hollandite-type KIr4O8 (I4/m): theory against experiment

Lattice constant a. Calculations give 10.08 Å with GGA-PBE. Experiment gives 10.049 Å (110 K, diffraction).

Lattice constant c. Calculations give 3.213 Å with GGA-PBE. Experiment gives 3.15 Å (110 K, diffraction).

Volume. Calculations give 12.2 Å³/atom with r²SCAN, 12.46 Å³/atom with GGA-PBE, 11.93 Å³/atom with GGA-PBEsol, 12.64 Å³/atom with MACE-MPA-0 (machine-learned potential) and 12.04 Å³/atom with PET-OMAD-S (machine-learned potential). In the lab it is 12.23 Å³/atom (110 K, diffraction).